DFT results

Task: estimate the HSE06 result for monoclinic CaSe₂ in C2/c.
Answer: calculated VBM–CBM gap 1.30 eV

Task: estimate the optB88-vdW result for monoclinic AuCsPRb in P2₁/m.
Answer: electron effective mass 0.40 m₀

Task: estimate the HSE12s result for Cd7S2Se3Te2 in R3m.
Answer: volume per atom 29.6 Å^3/atom

Task: estimate the PBEsol result for HfZr2Pt3Ni3Zn3 in Imm2.
Answer: bulk modulus K 179 GPa

Q: What does LDA give for tetragonal PtTiZr in I4mm?
A: The density of electronic states g(E) within roughly 0.2 eV on either side of the Fermi level is 0.561 states/eV per atom and the Fermi-surface average of vF is 4.690 10⁵ m/s.

Q: What does r²SCAN give for rhombohedral ordered In₀.₄Al₀.₆N in R3m (at 15 gigapascals)?
A: The change in cell volume is -7.142 %.

Task: estimate the r²SCAN result for Li2MgGeTe4 in I-4.
Answer: formation energy per atom -0.73 eV atom⁻¹

Q: What does r²SCAN+D3(BJ) give for orthorhombic Al₂Cd₂O₅ in Ima2 (remark: without LO-TO splitting)?
A: The highest-frequency Γ mode without LO–TO splitting is 832 cm⁻¹.

Q: What does r²SCAN give for rhombohedral ordered In₀.₅Ga₀.₅N in R3̄m (at 6 gigapascals)?
A: The calculated direct band gap is 1.313 eV.
Experimentally, In0.5Ga0.5N (alloy, wurtzite, P63mc) has a band gap of 1.75 eV (film, 295 K, optical absorption).

Q: What does LDA give for NaCl-type lanthanum monoselenide?
A: The bulk modulus K is 83 GPa.
In experiments on LaSe (Fm-3m), the bulk modulus is 74 GPa.

Task: estimate the r²SCAN result for CaMgAu2In2 in P-3m1.
Answer: density of electronic states g(E) within roughly 0.2 eV on either side of the Fermi level 0.379 states/eV per atom

Q: What does PBEsol give for Ta3NbAs4S4 in Pm?
A: The Debye temperature from elastic constants is 316.2 K.

Q: What does HSE06+D3(BJ) give for monoclinic ordered Ta₀.₅Nb₀.₅OI₃ in Cm?
A: The formation energy per atom is -1.41 eV atom⁻¹.

Q: What does LDA give for orthorhombic ordered Ga₀.₅Al₀.₅As₀.₅Sb₀.₅ in Pmm2?
A: The volume per atom is 25.1 Å^3/atom.

Q: What does PET-OMat-S (machine-learned potential) give for FeB-type titanium monoboride?
A: The volume per atom is 10.7 Å^3/atom.
Experimentally, it has a volume of 10.67 Å³/atom (diffraction).

Task: estimate the AM05+SOC result for tetragonal CrRh₄ in I4/m (+1% uniaxial deformation along [100]).
Answer: magnetization M 0.31 μ_B/atom

Task: estimate the PET-OMat-S (machine-learned potential) result for orthorhombic CuNiTaW in Pmmm (remark: without LO-TO splitting).
Answer: highest-frequency Γ mode without LO–TO splitting 226 cm⁻¹

Task: estimate the HSE06 result for tetragonal ordered Pd₄Te₀.₅S₀.₅ in P4̄ ((001) biaxial strain, ε = -2.4%).
Answer: volume per atom 15.7 Å^3/atom

Q: What does rev-vdW-DF2 give for orthorhombic As₃Ga₅N₂ in Imm2?
A: The calculated VBM–CBM gap is 0.00 eV.

Task: estimate the WC result for cubic AsCs₂F₆Rb in Fm3̄m (+1.6% uniaxial deformation along [110]).
Answer: calculated VBM–CBM gap 4.50 eV

Task: estimate the HSE03 result for rhombohedral Cd₇S₅Te₂ in R3m.
Answer: calculated direct band gap 0.475 eV

Q: What does PBEsol give for tetragonal Cu₂Mg₃Sn in P4/mmm?
A: The volume per atom is 17.8 Å^3/atom.

Task: estimate the PBEsol result for tetragonal Al₂As₂GaSb in I4̄m2.
Answer: stiffness matrix element C13 47.29 GPa, stiffness matrix element C33 97.05 GPa, stiffness matrix element C44 44.54 GPa, Poisson's ratio (Hill) 0.265, empirical Vickers hardness estimate 5.367 GPa and polycrystalline longitudinal elastic wave velocity vl 5.029 km/s

Task: estimate the r²SCAN+D3(BJ)-ATM result for tetragonal lanthanum orthophosphate in I4₁/a.
Answer: formation energy per atom -3.28 eV atom⁻¹
When LaPO4 (P21/c) is measured, the formation enthalpy is -1994 kJ/mol (powder, 298 K, oxide melt solution calorimetry).